BaSrZr₂Te₆ [P6̄m2] by SevenNet-0 (machine-learned potential) -> formation energy -1.2 eV per atom
Ga₃Al₂N₄As [R3m] by r²SCAN+SOC (remark: doubtful: it includes the strain energy of another functional's geometry) -> formation energy -0.7 eV per atom
NiSnCl6 [R3] by DFT-LDA (remark: doubtful: it includes the strain energy of another functional's geometry) -> formation energy -1.0 eV per atom
copper antimony diselenide [P3m1] by PET-OMat-S (machine-learned potential) -> formation energy 0.0 eV per atom [experiment: CuSbSe2 (Pnma): formation enthalpy -98.4 kJ/mol (at 298 K, by electromotive force measurements)]
Co2Fe2Ni [I4mm] by PET-OMat-S (machine-learned potential) -> formation energy 0.0 eV per atom
TlAl₂CSb [P4mm] by DFT (PBE) (remark: doubtful: it includes the strain energy of another functional's geometry) -> formation energy 0.3 eV per atom
La2FeAlO6 [P4/mmm] by DFT-LDA -> formation energy -3.2 eV per atom
MgZnGe₄O₁₀ [Amm2] by DFT-LDA -> formation energy -2.1 eV per atom
cubic perovskite CaNbO₃ by r2SCAN meta-GGA (remark: doubtful: it includes the strain energy of another functional's geometry) -> formation energy -3.0 eV per atom
ordered AlSe₀.₇₅S₀.₂₅ [P3m1] by vdW-DF-C09 -> formation energy -0.8 eV per atom
iridium oxide [P4₂/mnm] by DFT (PBEsol) -> formation energy -0.9 eV per atom [experiment: formation enthalpy -242 kJ/mol]
LiNi₂Cu₃F₁₂ [Cmmm] by PBE+U -> formation energy -2.1 eV per atom
ZrTiWSi6 [P2] by r2SCAN meta-GGA -> formation energy -0.4 eV per atom
Pt3In7 [Im-3m] by revTPSS (remark: doubtful: it includes the strain energy of another functional's geometry) -> formation energy -0.4 eV per atom
Pd3In [Pm-3m] by DFT (PBEsol) -> formation energy -0.4 eV per atom [experiment: Pd3In (I4/mmm): formation enthalpy -212.6 kJ/mol, or -0.5509 eV/atom (powder, 320 K, liquid-tin solution calorimetry)]
Na₂CsScF₆ [I4/m] by PET-MAD-S 1.6+D3(BJ) (machine-learned potential) -> formation energy -3.4 eV per atom
AlSbSeTe₂ [R3m] by rev-vdW-DF2 -> formation energy -0.3 eV per atom
GaAlNAs [P3m1] by DFT (PBE) -> formation energy -0.3 eV per atom
Ge₂CO₂ [I4̄m2] by MACE-MPA-0+D3(BJ) (machine-learned potential) -> formation energy -0.8 eV per atom
TaWS₂Se₂, nanosheet by DFT (PBE) (remark: doubtful: it includes the strain energy of another functional's geometry) -> formation energy -0.8 eV per atom
CoAl₂ [P3̄m1], in the ferromagnetic phase by r2SCAN meta-GGA (remark: doubtful) -> formation energy -0.2 eV per atom
Mg₂CuZnO₄ [Amm2] by DFT (PBEsol) (remark: doubtful: it includes the strain energy of another functional's geometry) -> formation energy -1.7 eV per atom
chalcopyrite copper gallium diselenide by PBEsol+D3(BJ) -> formation energy -0.3 eV per atom [experiment: formation enthalpy -316.6 kJ/mol]
Hf₂TaCN₂ [Pm] by DFT (PBEsol) -> formation energy -1.5 eV per atom